Simulation summary

Crystal, Space group, System, Functional, Remark, Result, observed
ZnK4AsP, R3m, -, PBEsol, -, density 2.256 g/cm³; mean distance to the nearest neighbour 2.846 Å; lattice constant a 5.634 Å; lattice constant c 26.33 Å; mean distance from P to its nearest neighbour 2.195 Å; mean distance from As to its nearest neighbour 2.293 Å, -
Ir2Hf2La (100) surface, I4/mmm, 6.7 Å film, HSE06, -, calculated band gap 0.00 eV, -
B5P2AsSb2, Imm2, "(010) surface, 5.1 Å film", PET-OMAD-S+D3(BJ) (machine-learned potential), "doubtful: the cells may differ in a second way, such as a distortion that only some of them made, so their differences needn't come from the stated change", surface energy 1.87 J/m², -
FeVTa6 (100) surface, I4/mmm, 4.5 Å film, r2SCAN, -, density of states within about 0.2 eV of the Fermi level 1.397 states/eV per atom, -
GaIn2P2As, Cm, "cadmium-for-indium substitution (CdIn) (next to 1 As and 3 P), 1 in 12", HSE06, doubtful: it includes the strain energy of another functional's geometry, substitution energy 1.29 eV, -
Ni2Sc2O7, Fd-3m, "dysprosium-for-scandium substitution (DySc), 1 in 8", PBEsol, -, lattice constant a 9.466 Å; mean distance from the doped site to its 8 nearest neighbours 2.281 Å; change in volume per atom 1.339 %, -
Pb2MgS3, P-3m1, -, r2SCAN, -, lattice constant a 4.022 Å; lattice constant c 10.10 Å, -
Ag2AsSe3 (010) surface, Imm2, 12.0 Å film, SG4, doubtful, work function 5.10 eV, -
ZnBaS2, P42/m, -, r2SCAN, -, formation energy -1.60 eV per atom, -
Ga8Ru3Y3, C2/m, "platinum-for-ruthenium substitution (PtRu) (4-fold site), 1 in 6", SG4, doubtful: it includes the strain energy of another functional's geometry, substitution energy -1.40 eV, -
AgPd2Hf, P4/mmm, "neutral silver antisite on the hafnium site (AgHf), 32-atom cell, from the pure elements", HSE06, doubtful: it includes the strain energy of another functional's geometry, formation energy 1.49 eV, -
CrBaS3, P63/mmc, "ytterbium-for-barium substitution (YbBa), 25% Yb", MS0, 4f moments left out, density of states within about 0.4 eV of the Fermi level 0.508 states/eV per atom; spin polarisation near the Fermi level 53.48 %; net spin moment of the cell 9.386 μB; largest spin moment on one atom 2.644 μB, -
Ag2Ca3Ba2, C2/m, -, mBEEF, -, calculated band gap 0.00 eV, -
CuHfGe2 (101) surface, P4/nmm, 10.4 Å film, HSE06, -, calculated band gap 0.00 eV, "bulk CuHfGe2 (P4/nmm): band gap = 0 eV (a metal, no gap)"
TiW7, Im-3m, "Hf substituting for Ti, 1 in 4", PBEsol, -, substitution energy 0.60 eV, -
Al9CuAgTi, P4mm, "gallium-for-aluminum substitution (GaAl) (next to 8 Al, 2 Cu and 2 Ti), 1 in 36", TM, doubtful: it includes the strain energy of another functional's geometry, substitution energy -0.02 eV, -
Ni5Pt3Fe4, P4/mmm, "neutral nickel vacancy (VNi) (next to 4 Fe, 4 Ni and 4 Pt), 48-atom cell, from the pure elements", MACE-MPA-0 (machine-learned potential), -, formation energy 1.54 eV, -
AlIn6P2As5, R3m, "silicon-for-arsenic substitution (SiAs) (site 5 of 5), 6.67% Si", r2SCAN, -, lattice constant a 4.237 Å; lattice constant c 72.52 Å; mean distance from the doped site to its 4 nearest neighbours 2.517 Å; change in volume per atom -0.069 %, -
Nb2AgF12, P-1, -, SG4, -, density of states within about 0.4 eV of the Fermi level 0.208 states/eV per atom, -
ScTi3In3, P63/m, "(0001) surface, 9.4 Å film", HSE06, -, density of states within about 0.2 eV of the Fermi level 0.544 states/eV per atom, -
Heusler FeCo2Si, -, "magnesium-for-silicon substitution (MgSi), 1 in 8", r2SCAN, doubtful: two programs disagree under PBEsol, density of states within about 0.4 eV of the Fermi level 0.213 states/eV per atom, -
In2GeSiO7, Cm, "Sc substituting for In, 1 in 6", SevenNet-0 (machine-learned potential), -, substitution energy -5.03 eV, -
LuPtP, P-6m2, "(11-20) surface, 8.1 Å film", r2SCAN, -, mean distance to the nearest neighbour 2.496 Å; distance between the film's outermost nuclei 6.188 Å; shortest distance between two atoms 2.282 Å, -
PdAg2ScIn2, I4/mmm, -, OFR2, doubtful: it includes the strain energy of another functional's geometry, energy of mixing from In2ScPd3 and In2ScAg3 in the P4/mmm structure -16.34 meV/atom, -